Simulation summary

We ran TPSS on ordered MgSe₀.₂₅Te₀.₇₅ in P-4m2 (under biaxial strain of +0.75% in the (100) plane) and found that its volume is 33 Å³ per atom. We ran PBE0 on Mo2S2SeTe in P3m1 (+1% biaxial strain in the (0001) plane, other dimensions held) and found that its calculated smallest direct gap is 2.155 eV. We ran DFT-PBE on Re₂MoO₉ in P4/mmm (under biaxial strain of +2.4% in the (001) plane) and found that its lattice constant a is 3.891 Å, its lattice constant c is 11.37 Å, its density is 5.909 g/cm³, its mean distance to the nearest neighbour is 1.912 Å, its shortest distance from Re to its first shell of neighbours is 1.864 Å and its longest distance from Re to its first shell of neighbours is 1.945 Å. We ran PBE+D3(BJ) on hcp Mg and found that its volume is 22 Å³ per atom. Experiment gives it a volume of 23.79 Å³/atom (diffraction). We ran SCAN on PtCd2 in Fm-3m and found that its density of states within about 0.2 eV of the Fermi level is 0.289 states/eV per atom and its mean Fermi velocity is 10.96 10⁵ m/s. We ran DFT-PBE on rock salt SrS and found that its lattice constant a is 6.062 Å, its density is 3.569 g/cm³, its mean distance to the nearest neighbour is 3.031 Å, its shortest distance from S to its first shell of neighbours is 3.031 Å and its longest distance from S to its first shell of neighbours is 3.031 Å. In experiments on SrS (Fm-3m), a = 6.02 Å (298 K) and the density is 3.7 g/cm³ (cubic, 288 K). We ran optB88-vdW on cubic Ag2O in Pn-3m and found that its volume is 19 Å³ per atom. In the lab, it shows a volume of 17.50 Å³/atom (diffraction). When CoCu₃ in Pmmm (under biaxial strain of +3% in the (001) plane) is calculated with DFT-PBEsol, the density of states within about 0.2 eV of the Fermi level is 0.932 states/eV per atom, the mean Fermi velocity is 2.853 10⁵ m/s, the spin polarisation near the Fermi level is -65.57 %, the largest spin moment on one atom is 1.495 μB and the mean in-plane stress, positive in tension is 9.108 GPa. When CdPtAs₂ in R3m is calculated with PW91, the density of states within about 0.2 eV of the Fermi level is 0.557 states/eV per atom and the mean Fermi velocity is 5.705 10⁵ m/s. When alpha-NaS is calculated with DFT-r2SCAN, the calculated band gap is 1.2 eV. We ran PET-OMAD-S (machine-learned potential) on chalcopyrite CdSnSb₂ and found that its elastic constant C44 is 27.68 GPa, its Poisson's ratio (Hill average) is 0.296, its longitudinal speed of sound in a polycrystal is 3.562 km/s, its transverse speed of sound in a polycrystal is 1.919 km/s and its elastic Debye temperature is 196.4 K. When wurtzite CdSe in P63mc (+1% uniaxial strain along [0001]) is calculated with HSE06@PBE, the calculated band gap is 1.3 eV. Experimentally, unstrained CdSe (hexagonal, P63mc) has a band gap of 1.7 eV. We ran DFT-r2SCAN on ordered Ga₀.₃₇₅Al₀.₆₂₅N in P3m1 (P3m1 chemical order, 12% hetero-pairs) (remark: doubtful: it includes the strain energy of another functional's geometry) and found that its energy relative to the P3m1 order with 25% unlike pairs is -0.386 meV/atom. We ran DFT-PBEsol on TaMoIr₃Co₃ in Amm2 and found that its volume is 13 Å³ per atom. We ran DFT-r2SCAN on In4Al2P3Sb3 in P3m1 (+1.5% uniaxial strain along [0001]) and found that its energy relative to the unstrained cell is 2.115 meV/atom and its uniaxial stress, positive in tension is 1.526 GPa. When Ta₅WN₆ in Pmm2 is calculated with PET-OMAD-S (machine-learned potential) (remark: without LO-TO splitting), the highest zone-center phonon frequency is 580 cm⁻¹. We ran DFT (LDA) on perovskite MgGeO3 in Pnma and found that its volume is 9 Å³ per atom. In the lab, MgGeO3 (C2/c) shows a volume of 10.88 Å³/atom (293 K, diffraction). We ran PBE+D3(BJ) on Hf₃NbS₈ in P2/m (+3% [010] uniaxial strain, lateral dimensions fixed) and found that its calculated band gap is 0.0 eV. When IrAl₅ in R-3c is calculated with DFT-PBE, the density of states within about 0.4 eV of the Fermi level is 0.409 states/eV per atom. When Hf₃Si₃As₈ in C2 is calculated with DFT-PBEsol, the volume is 21 Å³ per atom. We ran DFT-r2SCAN on PtCu₂ in Fm-3m (remark: doubtful) and found that its density of states within about 0.2 eV of the Fermi level is 0.369 states/eV per atom and its mean Fermi velocity is 3.229 10⁵ m/s. We ran DFT-PBE on Zn₄InGaO₇ in P6₃/mmc (under biaxial strain of +1.2% in the (0001) plane) and found that its mean electron effective mass is 0.16 electron masses. When HfSiC2 in R3m (+3% biaxial strain in the (0001) plane) is calculated with DFT-PBEsol, the strain normal to the (0001) plane is -1.624 %. When InBP2 in R3m (+2% biaxial strain in the (0001) plane) is calculated with DFT (LDA), the energy relative to the unstrained cell is 6.088 meV/atom and the mean in-plane stress, positive in tension is 2.892 GPa. We ran optB88-vdW on TaSSe in P-6m2 and found that its volume is 21 Å³ per atom. When Mo4SSeTe6 in P3m1 (+1.6% biaxial strain in the (0001) plane, other dimensions held) is calculated with DFT (LDA), the calculated band gap is 0.0 eV. We ran DFT-PBEsol on Na₃BS₃ in C2/c (shear strain of +3% between the [001] and [010] directions) and found that its static dielectric constant is 14. We ran PBE0 on B₄N₃P in P-6m2 and found that its calculated smallest direct gap is 0.977 eV. We ran PET-OMat-S (machine-learned potential) on Al6P2As3Sb in P3m1 and found that its elastic constant C44 is 33.74 GPa, its Poisson's ratio (Hill average) is 0.289, its longitudinal speed of sound in a polycrystal is 5.472 km/s, its transverse speed of sound in a polycrystal is 2.980 km/s and its elastic Debye temperature is 372.8 K. When FeCoPdNi in Pmmm is calculated with EAM (force field), the bulk modulus is 155 GPa. When TlAlPAs in Pmm2 is calculated with DFT-PBE, the formation energy is -0.2 eV per atom. When 8H-SiC (-4.5% strain applied along the [0001] axis) is calculated with DFT (LDA), the mean electron effective mass is 0.38 electron masses. As measured, unstrained SiC (alpha, wurtzite, P63mc) has an electron mass of 0.6 m_e (300 K).